First-principles data

Sm2Ti2O5S2 (space group I4/mmm) was studied in BEEF-vdW, where its volume per atom equals 15.7 Å³/atom. Experiment gives it a volume of 15.22 Å³/atom (diffraction).
Mn3Al2Si3O12 (space group Ia-3d) was studied in optB88-vdW, where its volume per atom equals 10.0 Å³/atom. As measured, it has a volume of 9.78 Å³/atom (205 K, diffraction).